| Formula | Symmetry | Method | Result | experiment |
|---|---|---|---|---|
| Zr4AuGaN2 (zirconium gold gallium nitride) | P-6m2, hexagonal | r²SCAN | lightness (L*) 78; color coordinate a* 1; b* 6; CIELAB chroma C* 7 | - |
| NaBa2AcTe4 (sodium barium actinium telluride) | P2/m, monoclinic | r²SCAN+rVV10 | number of 5p electrons per barium atom in filled states 6.0; normalized first moment of the occupied Ba 5p projected density of states about the VBM -12.72 eV; number of 6d electrons per actinium atom in filled states 1.9; number of 5f electrons per actinium atom in filled states 0.4; normalized first moment of the occupied Ac 5f projected density of states about the VBM -1.92 eV; number of 5s electrons per tellurium atom in filled states 1.8 | - |
| ErAu3 | Pmmn | r²SCAN | Au–Au nearest-neighbor distance 2.93 angstrom; shortest Er–Au distance 2.96 angstrom | - |
| LiBaCoH6 (lithium barium cobalt hydride) | P312, trigonal | HSE06 | calculated E_g 3.3 eV | - |
| Mg-Ir-Zn compound Mg4Ir3Zn | I4/mmm, tetragonal | r²SCAN | average atomic basin volume of magnesium from Bader analysis 5.0 Å^3; average atomic basin volume of iridium from Bader analysis 27.3 Å^3; average atomic basin volume of zinc from Bader analysis 18.6 Å^3 | - |
| K2Ag(CO3)2 | C2/m, monoclinic | r²SCAN | hydrostatic pressure coefficient of the energy gap 7.4 meV/GPa; calculated V(dE_g/dV) -0.18 eV; calculated hydrostatic deformation potential of the lowest direct gap (dE/d ln V) -0.34 eV; normalized volume derivative of the magnetic moment, (V/M)(dM/dV) -0.17; B 24.3 GPa | - |
| K2TlCd2F7 | I4/mmm | r²SCAN | mean atomic volume 18 Å³ per atom | - |
| KBaTiF6 (potassium barium titanium fluoride) | C2/c, monoclinic | HSE06 | largest magnitude of the magnetisation integrated over one Ti-centred atomic sphere 0.72 Bohr magnetons | - |
| Sc3PtZn2 | P-3m1 | r²SCAN | shortest Sc–Zn distance 2.83 angstrom; shortest Sc–Pt distance 2.85 angstrom | - |
| Ba2Pt2Sb (barium platinum antimonide) | C2/c, monoclinic | r²SCAN+rVV10 | lightness (L*) 72; color coordinate a* 4; b* 3; CIELAB chroma C* 5 | - |
| Na4Sc3InS8 | R-3m | HSE06 | calculated electronic band gap E_g with SOC included 2.24 eV | - |
| Mg-Cr-Au compound Mg3CrAu12 | P4/mmm, tetragonal | r²SCAN | magnetic moment per atom 0.3 μ_B/atom | - |
| C4H10O3S | P21/c, monoclinic | r²SCAN+rVV10 | mean atomic volume 8 Å³ per atom | volume = 8.80 Å³/atom (150 K, diffraction) |
| Mn2AtBr3 | P-3m1 | r²SCAN+U+rVV10 | calculated lowest direct bandgap 2.82 eV; calculated electronic band gap E_g with SOC included 2.25 eV | - |
| Mn-Co-Pt-Zn compound MnCoPtZn | F-43m, cubic | r²SCAN | formation enthalpy -0.4 eV atom⁻¹ | - |
| V-Ru compound VRu3 | Pmm2, orthorhombic | r²SCAN | plasma frequency 5.44 eV; √⟨v_F²⟩ 4.22 ×10⁵ m/s; product of electrical resistivity ρ and carrier mean free path λ 7.84 ×10⁻¹⁶ Ω m²; smallest principal plasma frequency 4.66 eV; maximum plasma frequency 6.30 eV; ρ_0λ along the best axis 5.74 ×10⁻¹⁶ Ω m² | - |
| Ac2O2(CO3) | Cmcm | r²SCAN | E above hull 19 meV/atom; cohesive energy of the solid 6.62 eV atom⁻¹; D_calc 7.13 g/cm^3; SOC-corrected formation energy -3.004 eV atom⁻¹ | - |
| Cu2HgSnTe2Se2 | C2, monoclinic | r²SCAN+rVV10 | second-order elastic constant C46 -0.3 GPa | - |
| MnNpSe3 (manganese neptunium selenide) | Cmcm, orthorhombic | r²SCAN | mean atomic volume 23 Å³ per atom | - |
| Sc-Zn-Sn compound Sc6Zn5Sn | Cmmm, orthorhombic | r²SCAN | resistivity × MFP, worst axis 22.9 ×10⁻¹⁶ Ω m² | - |
| BiNbSe (bismuth niobium selenide) | C2/m, monoclinic | r²SCAN | volume-normalised absorption cross-section of a small spherical particle in water over 400–700 nm 11 μm²/μm³; volume-normalised absorption cross-section of a small spherical particle in water over 700–1350 nm 5.2 μm²/μm³ | - |
| Au | Im-3m | r²SCAN | density of states at the Fermi level 0.27 per eV per atom | - |
| In-Bi compound InBi | P63mc, hexagonal | r²SCAN+rVV10 | real permittivity ε′ at 633 nm 19; ε″(633 nm) 19 | - |
| Y2ZnO4 (yttrium zinc oxide) | C2/m, monoclinic | r²SCAN | second-order elastic constant C46 -13.0 GPa | - |